[PBEsol+DMFT at 600 K] MnHfTi4N5 [P4/nmm], double counting: following, bands: pbesol, kelvin: 600: DMFT magnetic-ion character of the band-edge states (lesser of the two edge values, 0 if there is no gap or a broad band defines it) = 0.00 %
[r2SCAN] K2NiF4-type Ca2GeO4: volume = 12 Å³ per atom; vs observed: Ca2GeO4 (Pnma): volume 14.46 Å³/atom (295 K, diffraction)
[r2SCAN] NiPd5 [P4/mmm]: ΔHf = 0.0 eV atom⁻¹
[r2SCAN] hexagonal W3Ni3SiP2 [No. 189]: net spin moment = 0.0 μB/atom
[HSE06, on r2SCAN's cells] orthorhombic Ag2SiO3 [No. 19]: HSE06 band gap pressure coefficient = -1.0 meV per GPa, dE_g/d(ln V) (HSE06) = 0.12 eV
[r2SCAN+U] orthorhombic Ni2P2O7 [No. 43]: net spin moment = 0.0 μB/atom
[r2SCAN+rVV10] orthorhombic Ru2IrO7 [No. 62]: net spin moment = 0.0 μB/atom
[r2SCAN+U+rVV10] orthorhombic Zn2Sb2O5 [No. 55], ISPIN = 1: mass density = 6.00 g/cm^3
[r2SCAN] tetragonal CrAgAl2 [No. 99]: mass density = 5.77 g/cm^3, formation energy ΔEcp relative to the most competing phases = 73 meV per atom, cohesive energy = 3.48 eV atom⁻¹, electronic DOS g(EF) = 0.31 per eV per atom
[r2SCAN+rVV10] BiAuO(SO4) [C2/m]: ΔHf = -1.2 eV atom⁻¹
[the RPA on formation and cohesion (on r2SCAN's orbitals)] tetragonal AgCuAl2S4 [No. 82]: compound formation energy from RPA total energies = -0.99 eV atom⁻¹, cohesive energy in the random-phase approximation = 3.91 eV atom⁻¹
[r2SCAN+U] monoclinic CrP2O7 [No. 4]: volume = 12 Å³ per atom
[HSE06] orthorhombic Na4PbO4 [No. 63]: theoretical smallest valence-to-conduction band separation at the same k-point = 2.88 eV, theoretical fundamental gap including spin–orbit effects = 2.89 eV
[r2SCAN+rVV10] mackinawite (FeS) [No. 129]: mass density = 3.97 g/cm^3, cohesive energy = 4.53 eV atom⁻¹; vs observed: density 4.3 g/cm³ (mackinawite, natural mineral, minor Ni, calculated from X-ray cell); FeS (NiAs type, P63/mmc): cohesive energy 4.14 eV per atom
[r2SCAN] hexagonal MnGe [No. 194], (10-12) facet: E_vac − EF = 4.8 eV
[r2SCAN+rVV10] rhombohedral Ni3SnTe4 [No. 166]: mass density = 7.85 g/cm^3, formation energy ΔEcp relative to the most competing phases = 121 meV per atom, cohesive energy = 3.68 eV atom⁻¹, electronic DOS g(EF) = 0.55 per eV per atom